Computed values

Q: What does HSE06 give for monoclinic InHg2AgSe4 in Cm, No. 8?
A: The computed band gap is 0.2 eV.

Q: What does r2SCAN give for orthorhombic Ca4TeSeF4 in Cmmm, No. 65?
A: The volume per atom is 19 A^3/atom.

Q: What does HSE06 give for trigonal Co6N in P-31m, No. 162?
A: The net magnetization is 1.8 Bohr magnetons per atom.

Task: estimate the PBEsol result for rhombohedral ZnGaScO4 in R3m, No. 160.
Answer: static relative permittivity 16

Task: estimate the WC result for tetragonal Cu4PtRuMg2 in I4/mmm, No. 139.
Answer: mean density of states in a window of roughly ±0.2 eV centred on EF 0.596 states/eV per atom and maximum spin magnetic moment on a single atom 0.000 μ_B

Q: What does HSE03+SOC give for monoclinic WTa2CN2 in Pm, No. 6 (constrained to the Ta2NbCN2 lattice)?
A: The mean density of states in a window of roughly ±0.2 eV centred on EF is 0.116 states/eV per atom.

Q: What does PET-OMAD-S (machine-learned potential) give for hexagonal Al2AgPtTi2 in P-6m2, No. 187?
A: The K0 is 139 GPa.

Q: What does PBEsol give for monoclinic Ta2Se3 in P2_1/m, No. 11 (under biaxial strain of -2.4% in the (100) plane)?
A: The volume per atom is 19 A^3/atom.

Q: What does PBEsol give for BaN3Cl in P21/m?
A: The formation energy from the elements is -1.0 eV atom⁻¹.

Task: estimate the PBEsol result for orthorhombic V3ScN4 in Cmmm, No. 65.
Answer: mean density of states in a window of roughly ±0.2 eV centred on EF 0.634 states/eV per atom, isotropic shear modulus μ (Hill approximation) 186.4 GPa, aggregate Young's modulus Y (VRH) 465.0 GPa, Voigt-Reuss-Hill Poisson ratio ν_VRH 0.247, aggregate compressional wave velocity VP 9.726 km s⁻¹ and vt (polycrystal) 5.637 km s⁻¹

Q: What does HSE06+BSE give for trigonal TlAgGeF6 in P312, No. 149 (-4.5% equibiaxial strain in (0001), other strain components zero)?
A: The binding energy Eb of the lowest-energy direct exciton is 1.994 eV and the RI at 589 nm (incl. excitons) is 1.713.

Q: What does PET-MAD-S 1.6 (machine-learned potential) give for Pd7Zn in Fm-3m?
A: The aggregate compressional wave velocity VP is 4.492 km s⁻¹, the vt (polycrystal) is 2.027 km s⁻¹ and the θD from the mean sound velocity is 278.0 K.

Task: estimate the PBEsol result for InHBr in Immm (remark: doubtful).
Answer: c lattice constant 15.35 angstrom

Q: What does vdW-DF give for Pb2CdSSe2 in Imm2?
A: The volume per atom is 28 A^3/atom.

Task: estimate the PBEsol result for BaSrSn2N4 in I-4 (-0.5% uniaxial strain along [110]) (remark: doubtful).
Answer: static relative permittivity 17

Q: What does PET-OMat-S (machine-learned potential) give for CaPtIn5 in P4/mmm?
A: The isotropic shear modulus μ (Hill approximation) is 23.79 GPa, the aggregate Young's modulus Y (VRH) is 62.37 GPa, the elastic stiffness c11 is 94.62 GPa, the elastic stiffness c12 is 31.56 GPa, the elastic stiffness c13 is 39.46 GPa and the elastic stiffness c33 is 84.81 GPa.

Q: What does r²SCAN+SOC give for ZrZnIn2 in P4/mmm?
A: The mean density of states in a window of roughly ±0.4 eV centred on EF is 0.265 states/eV per atom.

Task: estimate the PET-OMat-S (machine-learned potential) result for monoclinic TlKRb2I4 in P2/m, No. 10.
Answer: lowest zone-center optical phonon frequency (negative if imaginary) 22.09 cm⁻¹

Q: What does HSE06 give for tetragonal VW2Nb3 in P4/mmm, No. 123 (remark: without LO-TO splitting)?
A: The highest Γ-point phonon frequency is 254 cm⁻¹.

Task: estimate the MACE-MPA-0 (machine-learned potential) result for monoclinic AlGa3Sb3As in Cm, No. 8.
Answer: volume per atom 28 A^3/atom

Q: What does optB86b-vdW give for orthorhombic Bi2Zr2ZnMg in Imma, No. 74?
A: The mean density of states in a window of roughly ±0.4 eV centred on EF is 0.477 states/eV per atom.

Task: estimate the r2SCAN result for anhydrite (CaSO4) in Cmcm (-1.6% uniaxial strain along [100]).
Answer: unit-cell parameter a 6.894 angstrom, b 6.230 angstrom, c lattice constant 7.015 angstrom, theoretical density 3.002 g/cm3, mean nearest-neighbour distance 1.623 angstrom and shortest bond length from S to its first coordination sphere 1.478 angstrom
Measurements on CaSO4 (Cmcm) find a = 6.996 Å (295 K, Guinier X-ray powder diffraction, on the paper's own axes). Measurements on unstrained CaSO4 (anhydrite, Cmcm) find a density of 2.963 g/cm³ (single crystal, 298 K).

Task: estimate the PBEsol result for tetragonal Hg2CdMgS4 in I-42m, No. 121.
Answer: lowest zone-center optical phonon frequency (negative if imaginary) 29.39 cm⁻¹

Q: What does SCAN give for Z phase (CrNbN)?
A: The mean density of states in a window of roughly ±0.2 eV centred on EF is 0.372 states/eV per atom.